Computed values

When TlGaF₆ in R3̄ (-1.5% (0001) biaxial strain) is calculated with DFT-PBEsol, the atomic volume is 13.4 Å³/atom.

When Na2ScPSe2S2 in P2/m is calculated with DFT-PBEsol, the atomic volume is 20.5 Å³/atom.

We ran HSE06+D3 on BTe₃O₃F₁₅ in P6₃/m and found that its atomic volume is 14.9 Å³/atom. When it is measured, the volume is 15.40 Å³/atom (diffraction).

We ran DFT-PBEsol on Ta₃Ti₂W₃ in Immm (+1.6% [001] uniaxial strain) and found that its atomic volume is 16.6 Å³/atom.

When Pr3Sn in Pm-3m is calculated with SevenNet-0 (machine-learned potential), the atomic volume is 31.4 Å³/atom.

When Ba₂CuO₂F in R3̄m is calculated with r²SCAN+rVV10, the atomic volume is 21.0 Å³/atom.

We ran DFT-PBEsol on BaLaFeTiO₆ in I4̄ (remark: not the ground state) and found that its atomic volume is 12.2 Å³/atom.

When Sn in Cmcm (+1.5% (001) biaxial strain) is calculated with PET-MAD-S 1.6 (machine-learned potential), the atomic volume is 39.1 Å³/atom. Measurements on unstrained Sn (I41/amd) find a volume of 27.05 Å³/atom (diffraction).